DFT results

| Crystal | Space group | Case | Functional | Remark | Result | observed |
|---|---|---|---|---|---|---|
| Mg3La4Ge | P4/mmm | point defect Pb_Mg (14-fold site), 1 in 12 | DFT (LDA) | - | N(E) within ~0.4 eV of EF 0.993 states/eV per atom | - |
| SrAg2BiF8 | P-1 | neutral point defect V_Ag, 36-atom cell, from the pure elements | r2SCAN+SOC | doubtful: it includes the strain energy of another functional's geometry | formation enthalpy 2.02 eV | - |
| Ge4S2SeTe | R3m | neutral point defect Se_Te, 32-atom cell, from the pure elements | PET-MAD-S 1.6 (machine-learned potential) | - | formation enthalpy -0.41 eV | - |
| TaMoN | P4/nmm | Zr substituting for Ta, 1 in 8 | DFT-HSE06 | - | N(E) within ~0.4 eV of EF 0.208 states/eV per atom | - |
| MgScGa6 | P4/mmm | point defect Cd_Ga (site 1 of 2), 1 in 24 | DFT-HSE06 | - | N(E) within ~0.4 eV of EF 0.342 states/eV per atom | - |
| Fe3Al4 | I4/mmm | (100) facet, 5.9 Å film | HISS | doubtful: the cells may be in different spin or electronic states, so their differences needn't come from the stated change | WF 4.09 eV | - |
| Sc6O5 | C2/m | (010) facet, 4.7 Å film | DFT-HSE06 | doubtful: it includes the strain energy of another functional's geometry | surface energy 1.39 J/m2 | - |
| Co5Se8 | I-4m2 | neutral point defect O_i, 26-atom cell | DFT-PBEsol | - | N(E) within ~0.4 eV of EF 0.625 states/eV per atom | - |
| Ga2Al2PAs3 | Pmm2 | neutral point defect V_As (site 2 of 2), 32-atom cell | DFT-PBEsol | doubtful | net magnetic moment of the simulation cell (spin only) 0.314 μ_B; largest local spin magnetic moment μ_spin 0.034 μ_B | - |
| ZrV2O7 | Pa-3 | H substituting for O (next to 1 V), 1 in 28 | DFT-r2SCAN | - | net magnetic moment of the simulation cell (spin only) 1 μ_B; largest local spin magnetic moment μ_spin 0.598 μ_B | - |
| Zn5SSe2Te2 | I-4m2 | (100) facet, 8.2 Å film | optPBE-vdW | - | electron affinity 3.96 eV | - |
| γ-trititanium pentaoxide | - | vanadium dopant on a Ti site (site 2 of 2), 1 in 12 | DFT-r2SCAN | - | energy of substitution 0.70 eV | - |
| demicheleite-(I) (BiSI) | Pnma | - | DFT (LDA) | - | calculated largest energy gap near the Fermi level 1.516 eV; calculated energy gap between occupied and unoccupied states 1.516 eV | band gap = 1.63 eV (band-edge photoluminescence peak at room temperature) |
| AgAl6 | R-3m | Li substituting for Ag, 1 in 4 | SOGGA | - | energy of substitution -0.22 eV | - |
| HfZr2STe5 | Cm | 2D sheet, 1 layer | r2SCAN+D3(BJ) | - | cleavage energy 0.34 J/m2 | - |
| ZrS3 | P21/m | Co substituting for Zr, 1 in 8 | r2SCAN+rVV10 | - | net magnetic moment of the simulation cell (spin only) 1 μ_B; largest local spin magnetic moment μ_spin 1.547 μ_B | - |
| Sn2Ge2S3Se5 | - | point defect In_Ge (next to 2 S and 4 Se) in a sheet, 1 in 4 | r2SCAN+rVV10 | doubtful | WF 6.45 eV | - |
| Nb5Mn4Ru | P4/mmm | (110) facet, 6.5 Å film | HISS | doubtful: it includes the strain energy of another functional's geometry | surface energy 1.53 J/m2 | - |
| Pb7SSe4Te2 | C2/m | neutral point defect V_Te, 42-atom cell | DFT-PBEsol | - | calculated energy gap between occupied and unoccupied states 0.169 eV | - |
| MnFe2Ni2 | P4/mmm | (110) facet, 5.2 Å film | DFT-r2SCAN | - | net magnetization 2.34 μB/atom | - |
| HfPd3Al2 | P-3m1 | - | DFT-r2SCAN | - | heat of formation -0.83 eV per atom | - |
| Ca8Mg2Rh | C2/m | (001) facet, 6.7 Å film | DFT-HSE06 | doubtful: it includes the strain energy of another functional's geometry | surface energy 0.50 J/m2 | - |
| BaYIn2 | P4/mmm | (110) facet, 5.5 Å film | r2SCAN+SOC | - | surface energy 0.70 J/m2 | - |
| Y5NiSe4 | I4/m | - | PBEsol+DMFT | - | largest persistent d-electron local moment in the paramagnet 0.041 μ_B; maximum short-time (τ = 0) d-shell moment 1.026 μ_B; mass enhancement m*/m 1.020 | - |
| CaPdCuGa2 | I-4m2 | (100) facet, 4.2 Å film | DFT-HSE06 | - | calculated band-gap energy 0.00 eV | - |
| YbCdGe | P31m | Zn substituting for Cd, 1 in 9 | DFT-PBEsol | - | energy of substitution -0.04 eV | - |
| Ni2Cu | C2/c | - | r2SCAN+rVV10 | - | net magnetization 0.40 μB/atom | - |
| MgZn2Se3 | I-4m2 | (100) surface, 4.0 Å film | vdW-DF3-opt1 | - | calculated band-gap energy 2.44 eV | - |
| Rb2CuF5 | P4/mmm | neutral Rb vacancy, 32-atom cell | DFT-r2SCAN | doubtful | net magnetic moment of the simulation cell (spin only) 0.006 μ_B; largest local spin magnetic moment μ_spin 1.006 μ_B | - |
| Li2UMo2O10 | P-1 | - | DFT-HSE06 | - | calculated largest energy gap near the Fermi level 4.631 eV; calculated energy gap between occupied and unoccupied states 4.631 eV | - |
| Ga3BN2P2 | P3m1 | (11-20) surface, 8.3 Å film | WC | - | E_vac − E_VBM 5.03 eV | - |
| W2MoCrN4 | P-6m2 | - | HSEsol | - | N(E) within ~0.2 eV of EF 0.391 states/eV per atom | - |